Simulation summary

With DFT-r2SCAN, we obtain for AgBiO2 [C2/c] an atomic volume of 15.7 Å^3/atom.
Calculations on WCoCuAl [P4mm] (+2% uniaxial strain along [100]) with DFT-r2SCAN yield an atomic volume of 12.7 Å^3/atom.
With DFT-PBE, we obtain for Al1 B1 N1 P1 [#25] an atomic volume of 11.3 Å^3/atom.
Calculations on Nb1 V1 W2 [#10] (+2.4% uniaxial deformation along [010]) with SevenNet-l3i5 (machine-learned potential) yield an atomic volume of 16.0 Å^3/atom.
Calculations on WS3 [Cmce] with DFT-PBE yield an atomic volume of 28.7 Å^3/atom.
With PET-OMAD-S (machine-learned potential), we obtain for Ga4 N3 P1 [#215] ((111) plane strained biaxially by -2%) an atomic volume of 13.0 Å^3/atom.
As measured, Sb2 Te3 (R-3m) has a volume of 31.24 Å³/atom (diffraction). Calculations on Sb2 Te3 [#166] with PBE+D3 yield an atomic volume of 32.8 Å^3/atom.
Calculations on HfZr3Si4 [Pm] with PET-OMat-S (machine-learned potential) yield an atomic volume of 17.6 Å^3/atom.